compound & space group & system & experiment & theory & remark & result \\
\hline
Nb$_{5}$C$_{2}$N$_{3}$ & R-3m & ε$_{biax}$ = +1.2% in the (0001) plane & - & SevenNet-l3i5 (machine-learned potential) & - & strain energy E$_{s}$ 3.530 meV per atom; mean in-plane normal stress in the tension-positive convention 4.170 GPa \\
SrFe2ZrO6 & Imm2 & +1% biaxial strain in the (001) plane, other dimensions held & - & DFT-PBEsol & - & DOS within ~0.2 eV of E$_{F}$ 0.554 states/eV per atom; spin polarisation of the electronic states near the Fermi level -72.04 %; max. atomic spin moment m$_{s}$ 2.648 μB; strain energy E$_{s}$ 1.971 meV per atom; mean in-plane normal stress in the tension-positive convention 3.260 GPa \\
Sn$_{2}$Li$_{2}$O$_{5}$ & Ccc2 & ε_[010] = +1.5%, uniaxial & - & PBE+D3(BJ) & - & theoretical smallest direct gap 2.079 eV \\
Al$_{2}$Ga$_{3}$P$_{3}$As$_{2}$ & R3m & - & - & hybrid DFT (HSE06) & - & theoretical VBM–CBM gap 1.92 eV \\
tetragonal TiPbO$_{3}$ & - & ε$_{biax}$ = +0.8% in the (001) plane & unstrained TiPbO3 (tetragonal perovskite, P4mm): highest zone-centre phonon 626.8 cm⁻¹ (ceramic, 300 K, unpolarised Raman) & DFT-PBE & doubtful: it relaxed to a cell whose proportions differ from the given one's by over 8%; without LO-TO splitting & highest optical phonon frequency at Γ 757 cm^-1 \\
Li5In4 & P-3m1 & +0.8% uniaxial strain along [11-20] & - & DFT-PBEsol & - & DOS within ~0.2 eV of E$_{F}$ 0.167 states/eV per atom; strain energy E$_{s}$ 0.176 meV per atom; applied uniaxial stress (σ > 0 for tension) 0.509 GPa \\
ordered CeTe$_{0.5}$S$_{0.5}$ & P4/mmm & - & - & PET-OMat-S (machine-learned potential) & - & elastic stiffness c44 12.10 GPa; VRH Poisson's ratio 0.248; v$_{L}$ (polycrystal) 3.594 km/s; aggregate shear-wave velocity V$_{S}$ 2.079 km/s; θ$_{D}$ from the mean sound velocity 225.2 K \\
γ-GaSe & R3m & +1.6% biaxial strain in the (0001) plane & - & PBE+D3(BJ) & - & strain energy E$_{s}$ 3.844 meV per atom; mean in-plane normal stress in the tension-positive convention 1.654 GPa \\
Ti2N2O & Cmc21 & +0.75% biaxial strain in the (010) plane & - & DFT-PBEsol & - & cell length a 10.10 Å; lattice constant b 5.912 Å; unit-cell parameter c 5.467 Å; density 2.843 g cm⁻³; nearest-neighbor distance averaged over all atoms 1.845 Å; minimum distance from O to its nearest neighbors 1.816 Å \\
AgKO & F-43m & - & - & SevenNet-0 (machine-learned potential) & without LO-TO splitting & highest optical phonon frequency at Γ 198 cm^-1 \\
anatase-type ZrO$_{2}$ & - & - & ZrO2 (phase not stated): formation enthalpy -266 kcal/mol & DFT (LDA) & doubtful: it includes the strain energy of another functional's geometry & formation enthalpy -3.76 eV per atom \\
Al$_{2}$O$_{3}$ & C2/m & lattice fixed to that of Ga$_{2}$O$_{3}$ & unstrained Al2O3 (θ, C2/m): band gap 7.4 eV & HSE06@PBE & - & theoretical VBM–CBM gap 5.16 eV \\
TiZrSn$_{2}$O$_{6}$ & P4/mmm & - & - & MACE-MPA-0 (machine-learned potential) & - & average volume per atom 13.6 Å3/atom \\
Nb2MnB2 & P4/mbm & spins ferromagnetic & - & DFT-PBE & - & DOS within ~0.2 eV of E$_{F}$ 0.526 states/eV per atom; spin polarisation of the electronic states near the Fermi level 30.55 %; max. atomic spin moment m$_{s}$ 0.440 μB \\
GaAlP2 & Pmc21 & +1.2% uniaxial strain along [001] & - & DFT-PBEsol & - & ε(0) 11.6 \\
B3Sb2As & Imm2 & +1.5% biaxial strain in the (001) plane & - & TASK & - & conduction-band effective mass 0.28 mₑ \\
Sr2HfTiO6 & Amm2 & - & - & DFT (r2SCAN) & doubtful & hole effective mass m$_{h}$* harmonically averaged over directions 1.326 mₑ \\
HfSiC$_{2}$ & R3m & ε$_{biax}$ = +0.75% in the (0001) plane & - & revPBE & - & theoretical smallest direct gap 1.325 eV \\
LaTe & P6$_{3}$mc & - & LaTe (Fm-3m): bulk modulus 60.6 GPa & PET-MAD-S 1.6 (machine-learned potential) & - & bulk modulus B$_{0}$ 38 GPa \\
SrCaRh3O8 & R3m & - & - & MACE-MPA-0 (machine-learned potential) & without LO-TO splitting & highest optical phonon frequency at Γ 547 cm^-1 \\
ordered Ge$_{0.5}$Si$_{2.5}$N$_{4}$ & I-4 & ε$_{biax}$ = +4.5% in the (100) plane & - & r2SCAN+D3(BJ)-ATM & - & conduction-band effective mass 0.56 mₑ \\
monoclinic HfO2 & P21/c & +3% uniaxial strain along [010] & unstrained HfO2 (monoclinic, P21/c): smallest direct gap 5.61 eV (powder, 300 K, diffuse reflectance) & HSE06@PBE & - & theoretical smallest direct gap 5.974 eV \\
Mo$_{6}$WC$_{7}$ & Cm & ε$_{biax}$ = +1% in the (100) plane & - & DFT-PBE & - & DOS within ~0.4 eV of E$_{F}$ 0.227 states/eV per atom; strain energy E$_{s}$ 4.718 meV per atom; mean in-plane normal stress in the tension-positive convention 7.151 GPa \\
BiK$_{6}$SbO$_{8}$ & P2 & - & - & DFT-PBEsol & - & average volume per atom 16.7 Å3/atom \\
ScMgSe$_{2}$I & I-4m2 & pressurized to 3 GPa & - & PET-OMAD-S+D3(BJ) (machine-learned potential) & - & lowest optical phonon frequency at Γ (imaginary shown as negative) -34.28 cm^-1 \\
Cr$_{2}$TlKF$_{6}$ & Fm-3m & +3% equibiaxial strain in (001), other strain components zero & - & DFT-PBEsol & doubtful & strain energy E$_{s}$ 11.75 meV per atom \\
Pd2Se3S & P21 & - & - & optB88-vdW & - & DOS within ~0.4 eV of E$_{F}$ 0.265 states/eV per atom \\
MoPb2 & P6422 & -2.25% uniaxial strain along [1-100] & - & EAM (force field) & - & average volume per atom 25.3 Å3/atom \\
CHfSiO6 & P1 & - & - & DFT-PBE & - & conduction-band effective mass 1.91 mₑ \\
Ge$_{2}$Ga$_{2}$Te$_{5}$ & P-3m1 & - & - & DFT-PBEsol & - & DOS within ~0.2 eV of E$_{F}$ 0.372 states/eV per atom \\
Cd$_{5}$HgSe$_{2}$Te$_{4}$ & P3m1 & - & - & PET-OMat-S (machine-learned potential) & - & bulk modulus B$_{0}$ 37 GPa \\
Ni$_{3}$Mn$_{3}$GeP$_{2}$ & P-6 & - & - & DFT (LDA) & - & net spin moment 0.89 μB per atom \\